Computed values

compound & space group & case & functional & remark & result & lab value \\
\hline
tetragonal TiCuAl$_{2}$ & P4/mmm & - & MACE-MPA-0 (machine-learned potential) & - & volume 15 Å³/atom & - \\
Hf2NbCN2 & I4mm & on the lattice of Hf2ZrCN2 & PBE & - & theoretical band gap 0.0 eV & - \\
Ga2O3 & R-3c & on the lattice of Sc2O3 & PBE & doubtful & static permittivity 46 & unstrained Ga2O3 (C2/m): static permittivity 10 (approximate) \\
orthorhombic Ta$_{2}$AsP & Imm2 & uniaxial ε_[100] = +2.25%, ε$_{⊥}$ = 0 & PBE & - & energy relative to the unstrained cell 7.959 meV/atom; uniaxial stress, positive in tension 6.830 GPa & - \\
Sn$_{2}$ZrSe$_{6}$ & - & freestanding sheet & r2SCAN & doubtful: it includes the strain energy of another functional's geometry & energy of formation -0.8 eV/atom & - \\
orthorhombic In$_{2}$B$_{3}$N$_{5}$ & Fmm2 & under 0.5 GPa pressure & vdW-DF-cx & - & volume 11 Å³/atom & - \\
PbSnSeTe & P4/mmm & - & WC & - & theoretical band gap 0.0 eV & - \\
beta-MoGe$_{2}$ & - & biaxial ε$_{∥}$ = +1%, (001) plane & PW91 & - & volume 16 Å³/atom & unstrained MoGe2 (Pnma): volume 15.65 Å³/atom (diffraction) \\
cubic Ca & Im$\bar{3}$m & - & PBE & - & lattice constant a 4.385 Å; density 1.578 g/cm³; mean distance to the nearest neighbour 3.798 Å & a = 4.48 Å (β, bcc, above 443 C), density 1.52 g/cm³ (bcc, 753 K) \\
insoluble anhydrite (CaSO$_{4}$) & - & biaxial ε$_{∥}$ = -1.5%, (010) plane & PBEsol & - & theoretical band gap 6.2 eV & - \\
hexagonal TaNbW$_{2}$Se$_{8}$ & P$\bar{6}$m2 & - & LDA & - & energy of formation -0.7 eV/atom & - \\
orthorhombic Mn$_{5}$CuF$_{12}$ & Cmmm & - & PBE+U & - & energy of formation -2.8 eV/atom & - \\
bct Si & I4/mmm & - & Tersoff (force field) & - & bulk modulus 89 GPa & Si (cubic diamond, Fd-3m): bulk modulus 98 GPa (298 K) \\
orthorhombic CuCo$_{2}$O$_{2}$S$_{2}$ & Imma & uniaxial ε_[001] = +1%, ε$_{⊥}$ = 0 & vdW-DF-cx & doubtful & density of states within about 0.4 eV of the Fermi level 0.571 states/eV per atom & - \\
rhombohedral TaV$_{2}$MoSe$_{6}$ & R3 & biaxial ε$_{∥}$ = +2.25%, (0001) plane & revTPSS & doubtful & net moment 0.3 μB/atom & - \\
tetragonal ZrO$_{2}$ & - & - & PBE & - & volume 12 Å³/atom & volume 11.16 Å³/atom (diffraction) \\
orthorhombic Hf$_{2}$ZrNbO$_{8}$ & Pmm2 & - & PBEsol & doubtful: it includes the strain energy of another functional's geometry & energy of formation -3.4 eV/atom & - \\
Hf2ZrSe5Te & Cm & -1.5% biaxial strain in the (100) plane & PBE+D3(BJ) & - & volume 25 Å³/atom & - \\
CaCu5-type LaCo$_{5}$ & - & biaxial ε$_{∥}$ = -2%, (0001) plane & PBE & - & theoretical band gap 0.0 eV & - \\
ScPb2NbO6 & Pmm2 & - & LDA & doubtful & mean electron mass 0.91 m_e & - \\
orthorhombic CdIn$_{2}$Se$_{4}$ & Ama2 & - & PBE & - & volume 31 Å³/atom & - \\
trigonal Rb$_{2}$PtC$_{2}$ & P$\bar{3}$m1 & in the unit cell of K$_{2}$PtC$_{2}$ & HSE06@PBE & - & theoretical smallest direct gap 2.067 eV & - \\
Cs3TaO8 & I-42m & - & PBEsol & - & theoretical band gap 3.3 eV & - \\
BaAl2SnO6 & R32 & - & PBEsol & - & lattice constant a 5.353 Å; lattice constant c 13.38 Å; density 6.091 g/cm³; mean distance to the nearest neighbour 2.002 Å; shortest distance from O to its first shell of neighbours 1.853 Å; longest distance from O to its first shell of neighbours 2.064 Å & - \\
tetragonal Li$_{2}$MgBi & P4/mmm & - & PBEsol & - & density of states within about 0.2 eV of the Fermi level 0.252 states/eV per atom; mean Fermi velocity 8.272 10⁵ m/s & - \\
trigonal Li$_{6}$VMn$_{2}$F$_{18}$ & P321 & - & PBE+U & - & energy of formation -3.0 eV/atom & - \\
monoclinic HfZrO$_{4}$ & Pc & under 10 GPa pressure & PBE & - & theoretical smallest direct gap 4.445 eV & - \\
cubic ScCu & Pm$\bar{3}$m & in the unit cell of ScAg & PBE & - & density of states within about 0.2 eV of the Fermi level 0.826 states/eV per atom; mean Fermi velocity 4.271 10⁵ m/s; shear modulus (Hill average) 26.39 GPa; Young's modulus (Hill average) 65.27 GPa; elastic constant C11 72.68 GPa; elastic constant C12 25.60 GPa & - \\
orthorhombic PdSn$_{4}$ & Ccce & ε_[001] = -1%, uniaxial & PBE & - & density of states within about 0.2 eV of the Fermi level 0.363 states/eV per atom; energy relative to the unstrained cell 0.647 meV/atom; uniaxial stress, positive in tension -0.464 GPa & - \\
monoclinic Sn$_{3}$WO$_{8}$ & P2 & - & PBE & - & density 6.997 g/cm³; mean distance to the nearest neighbour 1.995 Å; lattice constant a 5.028 Å; lattice constant b 5.829 Å; lattice constant c 5.423 Å; β of the conventional cell 94.02 ° & - \\
MnC2O6 & P21/c & biaxial ε∥ = +1.2%, (001) plane & PBE+D3(BJ) & - & net moment 0.3 μB/atom & - \\
tetragonal ScAlN$_{2}$ & P4/mmm & shear strain of +4.5% between the [100] and [001] directions & r2SCAN & - & mean distance to the nearest neighbour 2.153 Å; shortest distance from Sc to its first shell of neighbours 2.153 Å; longest distance from Sc to its first shell of neighbours 2.160 Å & - \\